First-principles data

Q: What does PET-OMAD-S (machine-learned potential) give for MgZr6Al (Amm2)?
A: The volume is 20.9 Å^3/atom.

Q: What does hybrid DFT (HSE06) give for Cs2PdIClBr2 (Pm)?
A: The volume is 44.2 Å^3/atom.

Q: What does PET-MAD-S 1.6 (machine-learned potential) give for Ca2LaNbO6 (P21/c) (-1% uniaxial strain along [001])?
A: The volume is 13.8 Å^3/atom.

Q: What does DFT (PBEsol) give for TaW6Al (R-3m)?
A: The volume is 15.8 Å^3/atom.

Task: estimate the DFT (PBEsol) result for monoclinic BiBaO3 (C2/m, No. 12) (at 6 gigapascals).
Answer: volume 15.6 Å^3/atom
In experiments on BiBaO3 (C2/m) at ambient pressure, the volume is 16.51 Å³/atom (diffraction).

Q: What does rev-vdW-DF2 give for ZrS2 (P63mc) (+1% biaxial strain in the (0001) plane)?
A: The volume is 23.0 Å^3/atom.

Task: estimate the DFT (r2SCAN) result for La2YbO4I (P4/mmm, No. 123).
Answer: volume 19.4 Å^3/atom

Task: estimate the DFT (PBEsol) result for Ag3AsS3 (R3c).
Answer: volume 20.5 Å^3/atom
Experiment gives it a volume of 20.98 Å³/atom (diffraction).

Task: estimate the MACE-MPA-0 (machine-learned potential) result for Mn2LaSi2N (Cmmm, No. 65).
Answer: volume 14.3 Å^3/atom

Q: What does HSE06+D3 give for CaBeP2Te3Se3 (P1)?
A: The volume is 29.1 Å^3/atom.

Task: estimate the hybrid DFT (HSE06) result for Cr10WRe (P-1, No. 2) (+3% (001) biaxial strain).
Answer: volume 12.4 Å^3/atom

Task: estimate the HISS+SOC result for Ca2Pt2Li (Immm).
Answer: volume 20.9 Å^3/atom

Task: estimate the hybrid DFT (HSE06) result for AlPtRuTi (I-4m2, No. 119).
Answer: volume 14.2 Å^3/atom

Task: estimate the HISS result for Co8MoNb2Ta (P3m1, No. 156) (at 10 gigapascals) (remark: doubtful: the cell isn't fully relaxed).
Answer: volume 12.7 Å^3/atom

Task: estimate the DFT (PBEsol) result for GaB2As3 (P63mc, No. 186) (-1% (0001) biaxial strain).
Answer: volume 16.1 Å^3/atom

Task: estimate the DFT (PBEsol) result for scheelite-type YVO4 (I41/a).
Answer: volume 11.6 Å^3/atom
When YVO4 (I41/amd) is measured, the volume is 13.28 Å³/atom (diffraction).

Q: What does DFT (PBEsol) give for Bi2Si3O9 (P63/m) (+0.75% biaxial strain in the (10-10) plane)?
A: The volume is 13.9 Å^3/atom.

Task: estimate the MS1 result for ZrMoWO8 (Cm).
Answer: volume 17.0 Å^3/atom

Task: estimate the DFT (PBEsol) result for TiSeO5 (C2/c).
Answer: volume 13.5 Å^3/atom

Q: What does DFT (r2SCAN) give for Al3Ga2InAs6 (P3m1, No. 156)?
A: The volume is 23.7 Å^3/atom.

Task: estimate the DFT (r2SCAN) result for Ni4Ru (Immm, No. 71).
Answer: volume 11.1 Å^3/atom

Q: What does DFT (PBEsol) give for MnFe11Pt2Pd2 (Amm2) (-2.4% biaxial strain in the (100) plane)?
A: The volume is 12.3 Å^3/atom.

Q: What does DFT (r2SCAN) give for CoMgK2H6 (P-3m1, No. 164)?
A: The volume is 13.9 Å^3/atom.

Task: estimate the DFT (PBEsol) result for Al2In4NAs5 (P3m1, No. 156) (at 3 gigapascals).
Answer: volume 23.0 Å^3/atom

Task: estimate the PET-OMat-S (machine-learned potential) result for GaHg2NaS4 (C2, No. 5).
Answer: volume 25.5 Å^3/atom

Q: What does MACE-MPA-0 (machine-learned potential) give for ordered PbSe0.75Te0.25 (P2/c, No. 13)?
A: The volume is 31.6 Å^3/atom.

Task: estimate the MACE-MPA-0 (machine-learned potential) result for Mn7S2Te5 (R3m, No. 160).
Answer: volume 29.9 Å^3/atom

Q: What does DFT (PBEsol) give for TiSe (Pnma) (-1.6% uniaxial strain along [001])?
A: The volume is 16.8 Å^3/atom.
Measurements on unstrained TiSe (Pnma) find a volume of 17.56 Å³/atom (diffraction).

Task: estimate the HISS result for TaAs (I41md, No. 109) (+1% uniaxial deformation along [100]).
Answer: volume 17.1 Å^3/atom

Q: What does LAK give for Cr3Si-type Nb3Sb?
A: The volume is 19.4 Å^3/atom.
Experimentally, Nb3Sb (Pm-3n) has a volume of 18.24 Å³/atom (diffraction).

Task: estimate the PET-OMat-S (machine-learned potential) result for Hg5ZnS3Se3 (P3m1).
Answer: volume 27.7 Å^3/atom

Q: What does optPBE-vdW give for Ta7Mo (P4/mmm) (-1% biaxial strain in the (001) plane)?
A: The volume is 17.8 Å^3/atom.